DFT results

We ran r2SCAN on Nb replacing Al (Nb_{Al}) in orthorhombic AlAgO2 (site fraction 1/8) (remark: doubtful) and found that its substitution energy is 2.19 eV.
We ran rev-vdW-DF2 on Nb3ZrMg4N8 in R-3m, #166 and found that its density of states within about 0.4 eV of the Fermi energy is 0.287 states/eV per atom.
When In8Au3Cu in P422, #89 is calculated with r2SCAN, the calculated bandgap energy is 0.00 eV.
When CsLi3Ta2Nb2S12 in C2/m is calculated with MACE-MPA-0 (machine-learned potential), the B0 is 59 GPa.
We ran PBEsol on a neutral interstitial Li atom (Li_{i}) in NaKTeBr6 in P312, #149 (supercell of 27 atoms) and found that its net magnetic moment of the simulation cell (spin only) is 1 μ_B and its max. atomic spin moment ms is 0.130 μ_B.
We ran HSE06 on Nb2SnZr7C4N6 in Cm, #8 (intermediate pair) (remark: doubtful: it includes the strain energy of another functional's geometry) and found that its binding energy Eb of the defect pair (negative for attraction) is -0.236 eV.
When a neutral Ga-on-In antisite (site 2 of 2) in In2GaAs3 in P21 (24-atom cell, from the pure elements) is calculated with PET-OMat-S+D3(BJ) (machine-learned potential), the ΔEf is -0.20 eV.
When a neutral Zr vacancy (V_{Zr}) (8-fold site) in Sn3Zr5S in P63/mcm, #193 (36-atom supercell, elemental reference states) is calculated with r²SCAN+SOC (remark: doubtful: it includes the strain energy of another functional's geometry), the ΔEf is 2.70 eV.
When Mo5WNb6 (001) in Immm, #71 (film 6.8 angstroms in thickness) is calculated with PBEsol, the E_surf is 2.95 J m-2.
We ran r2SCAN on Ge replacing Ta (Ge_{Ta}) in beta-TaLi3O4 in C2/c, #15 (site fraction 1/4) and found that its calculated largest energy gap near the Fermi level is 4.023 eV and its calculated gap between the highest occupied and lowest unoccupied levels is 0.504 eV. When undoped TaLi3O4 (C2/c) is measured, the smallest direct gap is 4.85 eV (diffuse reflectance).
When a neutral Mo antisite on the W site (Mo_{W}) (site 3 of 4) in ordered W0.875Mo0.125N in P2, #3 (32-atom supercell, elemental reference states) is calculated with SevenNet-0 (machine-learned potential), the ΔEf is -0.47 eV.
When zircon-type VDyO4 (110) (film 5.0 angstroms in thickness) is calculated with HSEsol, the valence band maximum below the vacuum level is 8.58 eV.
When orthorhombic BiF3 (100) (film 16.3 angstroms in thickness) is calculated with HSE06, the calculated Eg^dir is 5.852 eV.
When Si substituting for C (site 1 of 2) in V3W4C2N5 in P3m1 (16.7% Si) is calculated with r²SCAN+SOC, the density of states within about 0.4 eV of the Fermi energy is 0.298 states/eV per atom.
When ZnNi2Co (100) in I4/mmm, #139 (film 5.3 angstroms in thickness) is calculated with PBEsol+DMFT, the maximum PM-phase persistent d-shell moment is 1.758 μ_B and the largest instantaneous d-shell magnetic moment is 1.902 μ_B.
We ran PBEsol on a (110) film of YScCu (about 12 Å thick (on the ordered crystal's own axes), with Zn for the outermost Cu) and found that its work function is 3.34 eV.
When a neutral N interstitial (N_{i}) in NbN in P-62m, #189 (supercell of 36 atoms) is calculated with r2SCAN, the density of states within about 0.4 eV of the Fermi energy is 0.098 states/eV per atom.
We ran PBEsol on P substituting for O (next to 1 Ir and 1 W) in IrWO5 in Pm (1 in 20) (remark: doubtful: it relaxed to a cell whose proportions differ from the given one's by over 8%) and found that its density of states within about 0.4 eV of the Fermi energy is 0.293 states/eV per atom.
We ran BLYP on tetragonal ReCsO4 in I41/amd, #141 and found that its calculated Eg^dir is 4.324 eV.
When a neutral interstitial O atom (O_{i}) in Ca2RbCl5 in Immm, #71 (32-atom supercell, elemental reference states) is calculated with HSE06, the ΔEf is 0.93 eV.
We ran PBEsol on Pt5FePd in Cm, #8 and found that its E_form is -0.09 eV per atom.
We ran optB86b-vdW on Sn2Ge3STe4 in Cm and found that its median ħω of optical transitions is 1.689 eV.
When Pt2Fe2V (100) in C2/m, #12 (film 8.9 angstroms in thickness) is calculated with r2SCAN (remark: doubtful), the calculated bandgap energy is 0.00 eV.
When a neutral interstitial H atom (H_{i}) in Cu2NiMn in P4/mmm, #123 (32-atom supercell, elemental reference states) is calculated with PET-OMat-S (machine-learned potential), the ΔEf is 0.16 eV.